Calculated properties

With PBE, we obtain for Cd2Mg2S3Te [P3m1] a lowest optical phonon at the zone centre (negative if imaginary) of 26.57 cm⁻¹.
In experiments on unstrained InAs (F-43m), the volume is 27.79 Å³/atom (diffraction). With SCAN, we obtain for rock-salt InAs [Fm-3m] (+0.8% biaxial strain in the (111) plane) a volume of 22.9 Å³/atom.
Calculations on O6 Sn1 Sr2 Ti1 [I4/m, no. 87] with MACE-MPA-0 (machine-learned potential) (remark: without LO-TO splitting) yield a highest zone-center phonon of 743 cm-1.
Experimentally, CrSe2 (1H (trigonal prismatic) monolayer, P63/mmc) has a band gap of 0.75 eV (monolayer, film, nanostructure, scanning tunneling spectroscopy). Calculations on 1T-CrSe2 with LDA yield a calculated band gap of 0.00 eV.